Simulation summary

Calculations on tenorite (copper monoxide) (temperature: 300) with Boltzmann equation in r²SCAN+U yield a mean phonon Γ/ω (r2SCAN+U, 300 K) of 0.9 % and a relative contribution of phonon coherences to the lattice thermal conductivity at 300 K (BTE, r2SCAN+U) of 0.36 %.
With r2SCAN meta-GGA, we obtain for Nb2W2AlC3 (space group P63/mmc) a modulus of rigidity of 130 GPa and an elastic modulus (E) of 332 GPa.
With Boltzmann equation in r²SCAN, we obtain for Tl₂CuCdScTe₄ (space group No. 8) a directionally averaged lattice thermal conductivity κ_L at 300 K from the r2SCAN phonon BTE of 0.40 W m-1 K-1, a minimum principal component of κ_ph(300 K) from the BTE at the r²SCAN level of 0.26 W m-1 K-1, a highest-to-lowest directional ratio of lattice thermal conductivity κ_l at 300 K obtained by solving the BTE with r2SCAN force constants of 2.23, an average frequency-normalised phonon linewidth at 300 K (Boltzmann transport, r2SCAN) of 5.88 % and a relative coherence contribution to the lattice thermal conductivity at 300 K (BTE, r2SCAN) of 23.99 %.
Calculations on Zr₃GeO₈ (space group No. 121) with r2SCAN meta-GGA (remark: without LO-TO splitting) yield a top zone-centre optical mode of 763 1/cm.
Calculations on LiMnN₂ (space group No. 122) with r2SCAN meta-GGA yield a modulus of rigidity of 51 GPa and an elastic modulus (E) of 131 GPa.
With r2SCAN meta-GGA, we obtain for LuInS₂ (space group No. 166) a formation energy of -1.58 eV per atom.
Calculations on LiZr2RhIrCuSn2 (space group P3m1) with r²SCAN+rVV10 yield a formation energy of -0.57 eV per atom.
Calculations on CdTe₂ (space group No. 166) with r²SCAN+rVV10 yield a theoretical E_gap of 0.00 eV. As measured, CdTe2 (Pa-3) has a band gap of 1.08 eV (film, indirect gap).